HSE06 gives intermetallic Fe<sub>2</sub>CoAl<sub>2</sub>Ga<sub>2</sub> [Fmmm] (-4.5% biaxial strain in the (001) plane, other dimensions held) a calculated VBM–CBM gap of 0.00 eV.

HSE06 gives intermetallic Hf<sub>4</sub>Mo [R-3m] a lowest ω<sub>opt</sub>(Γ) (< 0 if imaginary) of 70.38 cm-1.

r²SCAN gives magnesium tin telluride (Mg<sub>2</sub>SnTe<sub>3</sub>) [P-3m1] a ΔH<sub>f</sub> of -0.72 eV atom⁻¹.

HSE06 gives Cd<sub>2</sub>Cu<sub>2</sub>PAs [P-6m2] a mean density of states in a window of roughly ±0.2 eV centred on E<sub>F</sub> of 0.197 states/eV per atom.

LDA gives bismuth gold fluoride (BiAuF<sub>6</sub>) [Fm-3m] a volume of 19.6 Å^3/atom.

MS-B86bl predicts that rubidium ruthenium fluoride (RbRuF<sub>6</sub>) [R-3m] has a calculated VBM–CBM gap of 1.79 eV.

LDA predicts that intermetallic MnFe<sub>2</sub> [Cmcm] has a mean density of states in a window of roughly ±0.2 eV centred on E<sub>F</sub> of 1.200 states/eV per atom.

GGA-PBEsol gives L10 NiFe (remark: not the ground state) a ΔH<sub>f</sub> of 0.03 eV atom⁻¹.

r²SCAN+rVV10 gives C<sub>8</sub>H<sub>32</sub>B<sub>6</sub>CrO<sub>2</sub> [P2<sub>1</sub>/c] (at 3 GPa) (remark: not the ground state; doubtful: the run may have ended in a false, metastable or unconverged electronic or spin state) a reciprocal of the direction-averaged inverse hole effective mass of 8.776 mₑ and a maximum atom-resolved spin moment of 1.599 μB.

GGA-PBEsol gives In2Al4As5P [P3m1] an elastic stiffness c33 of 139.4 GPa, an elastic stiffness c44 of 27.60 GPa, a Poisson's ratio (Voigt–Reuss–Hill average) of 0.286, a Vickers hardness (empirical model) of 5.135 GPa, a longitudinal sound velocity v<sub>l</sub> (polycrystalline) of 5.162 km/s and a S-wave velocity of the polycrystalline material of 2.824 km/s.

DD-RSH-CAM predicts that Cu<sub>2</sub>Ga<sub>2</sub>S<sub>3</sub>Te [C2] has a calculated minimum direct band gap of 2.015 eV.

r²SCAN gives Cd<sub>2</sub>Ge<sub>2</sub>As<sub>3</sub>P [C2] a ΔH<sub>f</sub> of -0.15 eV atom⁻¹.

r²SCAN predicts that NiBiNO [P4/nmm] (at 12 GPa) has an optical reflectance for 589 nm light of 30.77 %, a refractive index at a wavelength of 589 nm of 3.055, an optical constant k at λ = 589 nm of 1.099, a refractive index at a wavelength of 193 nm of 2.284 and an optical constant k at λ = 193 nm of 2.226.

vdW-DF predicts that AlGa<sub>4</sub>NP<sub>4</sub> [P1] (-1.6% biaxial strain in the (001) plane) has a calculated minimum direct band gap of 1.865 eV.

GGA-PBEsol gives intermetallic Ba<sub>2</sub>ZnAl [Imm2] (-0.75% biaxial strain in the (100) plane) a volume of 30.3 Å^3/atom.

HSE06+D3 gives C4Cl3CoO4Si [R3] a calculated minimum direct band gap of 5.431 eV.

PET-OMat-S (machine-learned potential) predicts that niobium chromium carbide (NbCr<sub>3</sub>C<sub>4</sub>) [Pm-3m] (-3% biaxial strain in the (001) plane) has a volume of 9.1 Å^3/atom.

rev-vdW-DF2 gives Ge<sub>4</sub>SnS<sub>4</sub>Te [R3m] (remark: doubtful: the gap is so narrow that the bands may be inverted) a reciprocal of the direction-averaged inverse hole effective mass of 0.399 mₑ.

v2-sregTM predicts that lanthanum indium sulfide (La<sub>4</sub>In<sub>5</sub>S<sub>13</sub>) [Pbam] has a mean density of states in a window of roughly ±0.4 eV centred on E<sub>F</sub> of 0.157 states/eV per atom.

optB88-vdW gives MnPd3Ni4 [I4/mmm] a total magnetic moment per atom of 0.83 μB per atom.

r²SCAN+D3(BJ) gives hafnium titanium selenide (HfTiSe<sub>4</sub>) [C2/m] a mass density of 6.382 g/cm3, a nearest-neighbor distance averaged over all atoms of 2.584 Å, a lattice constant a of 13.75 Å, a lattice parameter b of 3.652 Å, a c of 6.321 Å and a lattice parameter β (conventional cell) of 117.3 °.

GGA-PBEsol predicts that lithium bismuth niobium oxide (LiBi<sub>2</sub>NbO<sub>6</sub>) [P2<sub>1</sub>/c] has a lowest ω<sub>opt</sub>(Γ) (< 0 if imaginary) of -43.78 cm-1, a one-third of the trace of the high-frequency dielectric tensor of 6.816 and a mean long-wavelength refractive index of 2.611.

BLYP+U gives a two-dimensional structure of plutonium iodide (PuI<sub>3</sub>) a total magnetic moment per atom of 1.25 μB per atom.

GGA-PBEsol predicts that intermetallic PuMn<sub>2</sub> [P6<sub>3</sub>/mmc] (remark: doubtful: the run may have ended in a false, metastable or unconverged electronic or spin state) has a mean density of states in a window of roughly ±0.4 eV centred on E<sub>F</sub> of 2.870 states/eV per atom, a spin polarization near the Fermi level of -2.42 % and a maximum atom-resolved spin moment of 0.373 μB.

GGA-PBEsol gives tin silicide (Sn<sub>3</sub>Si) [I-42d] a calculated VBM–CBM gap of 0.00 eV.

DSH predicts that CO<sub>2</sub> [Pa-3] (+1.5% uniaxial strain along [110]) has a calculated minimum direct band gap of 12.32 eV.

optB88-vdW predicts that intermetallic TiNi<sub>2</sub>Pt [P4/mmm] has a mean magnitude of the group velocity on the Fermi surface of 2.312 10⁵ m/s.

vdW-DF-C09 gives hexagonal HgO (+1.5% biaxial strain in the (10-10) plane) a volume of 15.1 Å^3/atom. Experimentally, unstrained HgO (Imm2) has a volume of 16.13 Å³/atom (diffraction).

HSE06 predicts that copper niobium oxide (CuNb<sub>2</sub>O<sub>6</sub>) [C2/m] (remark: not the ground state) has a calculated VBM–CBM gap of 3.38 eV. Experimentally, CuNb2O6 (phase not stated) has a band gap of 1.9 eV.

HSE06 gives B20 CrGe (-1.5% uniaxial strain along [111]) a calculated VBM–CBM gap of 0.00 eV.

WC gives Ag2ZnSnS4 [Ama2] a volume of 22.8 Å^3/atom.

r²SCAN predicts that L12 ZrIr3 [Pm-3m] has an elastic stiffness c44 of 212.8 GPa, a Poisson's ratio (Voigt–Reuss–Hill average) of 0.262, a longitudinal sound velocity v<sub>l</sub> (polycrystalline) of 5.344 km/s, a S-wave velocity of the polycrystalline material of 3.034 km/s and a Debye temperature derived from elastic moduli of 402.6 K.